Simulation summary

1T-chromium ditelluride was studied in revTPSS, where its spin magnetic moment of Cr equals 2.68 Bohr magnetons.
trigonal antimony triiodide was studied in HSE06+D3, where its cell volume per atom equals 39 Å³/atom. As measured, SbI3 (R-3) has a volume of 42.20 Å³/atom (diffraction).
La$_{2}$S$_{3}$ (lanthanum sulfide) (space group Pnma) was studied in LAK, where its a equals 7.738 angstrom, its cell parameter along the b axis equals 4.195 angstrom and its c-axis length equals 16.156 angstrom. Experiment gives it a = 7.66, b = 4.22, c = 15.95 Å (diffraction, on the paper's own axes).
Within MS2, D024 ZrPd$_{3}$ (space group P6$_{3}$/mmc) is found to have a cell volume per atom of 16 Å³/atom. Experiment gives ZrPd3 (P63/mmc) a volume of 15.74 Å³/atom (diffraction).